DFT results

formula & system & theory & calculated band gap [eV] & measured \\
\hline
tetragonal LaVO4 & at 3 GPa & HSE06 hybrid DFT & 4.65 & LaVO4 (monoclinic monazite, P21/c) at ambient pressure: band gap 3.5 eV (powder) \\